Calculated properties

We ran r²SCAN on trigonal Hf$_{2}$TiO$_{6}$ (#164) (under 5 GPa pressure) and found that its cell volume per atom is 10.1 Å3/atom. When hexagonal Ru$_{3}$Rh (#187) (biaxial ε$_{∥}$ = -1.5%, (0001) plane) is calculated with GGA-PBE, the cell volume per atom is 13.6 Å3/atom. We ran GGA-PBEsol on tetragonal TaSbS$_{8}$ (#89) (remark: doubtful) and found that its DOS near E$_{F}$ (about ±0.2 eV) is 0.047 states/eV per atom. When indium nitride is calculated with PET-OMat-S+D3(BJ) (machine-learned potential), the wavenumber of the lowest-lying optical phonon at the Brillouin zone centre (negative if imaginary) is 88.55 cm⁻¹. We ran PBE+D3(BJ) on orthorhombic In$_{5}$GaAsBi$_{5}$ (#25) and found that its mass per unit volume is 8.740 g/cm^3, its average nearest-neighbor distance ⟨d$_{NN}$⟩ is 3.025 Å, its a-axis lattice constant is 4.807 Å, its cell length b is 4.810 Å, its cell length c is 14.49 Å and its mean bond length between the As site and its 4 nearest neighbours is 2.876 Å. When antifluorite magnesium silicide is calculated with MACE-MPA-0 (machine-learned potential), the cell volume per atom is 21.3 Å3/atom. When Mg2Si (Fm-3m) is measured, the volume is 21.34 Å³/atom (diffraction). We ran GGA-PBEsol on rhombohedral Ga$_{2}$Al$_{3}$As$_{3}$Sb$_{2}$ (#160) (biaxial ε$_{∥}$ = +2%, (11$\bar{2}$0) plane) and found that its strain energy is 7.266 meV atom⁻¹ and its mean biaxial stress (tension positive) is 2.367 GPa. We ran PBE+D3(BJ) on hexagonal copper gallium sulfide (#187) and found that its mass per unit volume is 4.080 g/cm^3, its average nearest-neighbor distance ⟨d$_{NN}$⟩ is 2.258 Å, its a-axis lattice constant is 3.694 Å, its cell length c is 13.60 Å and its mean bond length between the Cu site and its 4 nearest neighbours is 2.272 Å. In the lab, CuGaS2 (gallite, I-42d) shows a density of 4.35 g/cm³ (calculated from X-ray cell).